Computed values

FeGe2Sc2Zn4 in I4/mmm, spins alternating (101) planes by DFT-r2SCAN => net magnetic moment μ 0.00 μB per atom
Fe2MnNi7Pd2 in Pmm2, -3% biaxial strain in the (001) plane by rMS-RPBEl => net magnetic moment μ 1.27 μB per atom
Co4PtNi3 in C2/m, -2.25% biaxial strain in the (100) plane, other dimensions held by DFT-PBEsol => net magnetic moment μ 1.13 μB per atom
FeInLa2 in P4/mmm by PBEsol+SOC => net magnetic moment μ 0.24 μB per atom
CrPt6Sn in P4/mmm by DFT-PBEsol => net magnetic moment μ 0.36 μB per atom
CrNi6Pb in P4/mmm by PBEsol+SOC => net magnetic moment μ 0.22 μB per atom
FePb in P6/mmm by DFT-PBEsol => net magnetic moment μ 1.11 μB per atom
Pb3V2O7 in I4/mmm by SOGGA11 => net magnetic moment μ 0.08 μB per atom
Fe2MnNi4Pd in P4/mmm by DFT-PBEsol => net magnetic moment μ 1.37 μB per atom
Al2B2Fe2Pd in Cmmm, -1.6% biaxial strain in the (001) plane by HISS => net magnetic moment μ 0.58 μB per atom
F4GeMn in C2/c by PBEsol+U => net magnetic moment μ 0.83 μB per atom
AlRhU in P-62m, +2.25% uniaxial strain along [0001], other dimensions held by DFT-PBEsol => net magnetic moment μ 0.63 μB per atom; vs experiment: unstrained AlRhU (P-62m): saturation moment per atom = 0.35 μB (single crystal, 2 K, SQUID magnetometry)
Mn3N2 in I4/mmm, -1.5% uniaxial strain along [001] by DFT-PBEsol (remark: not the ground state) => net magnetic moment μ 1.28 μB per atom
CuNi5 in P-6m2 by vdW-DF2 => net magnetic moment μ 0.41 μB per atom
Bi2MnAlO6 in P4/mmm by WC => net magnetic moment μ 0.36 μB per atom
CoMn2O4S2 in Cm, -1.6% uniaxial strain along [010] by PBEsol+SOC => net magnetic moment μ 0.58 μB per atom
Cl5K3Mn in I4/mcm, spins alternating (101) planes by HISS => net magnetic moment μ 0.00 μB per atom
Al3Co3TaW in Pmm2 by AM05 => net magnetic moment μ 0.02 μB per atom
Rh2Si2U in I4/mmm, +1.2% biaxial strain in the (110) plane by PBEsol+SOC => net magnetic moment μ 0.00 μB per atom
Mo2ZrVSe8 in Pmm2 by r2SCAN+D3(BJ) => net magnetic moment μ 0.06 μB per atom
AsTiV in P-62m by PBEsol+SOC => net magnetic moment μ 0.36 μB per atom
C2Cr3Hf2Ti in P3m1 by DFT-PBEsol => net magnetic moment μ 0.18 μB per atom
Si2V in Fm-3m by MGGAC => net magnetic moment μ 0.76 μB per atom
Bi2PrZn3 in P-3m1, +2.4% biaxial strain in the (0001) plane by DFT-r2SCAN => net magnetic moment μ 0.42 μB per atom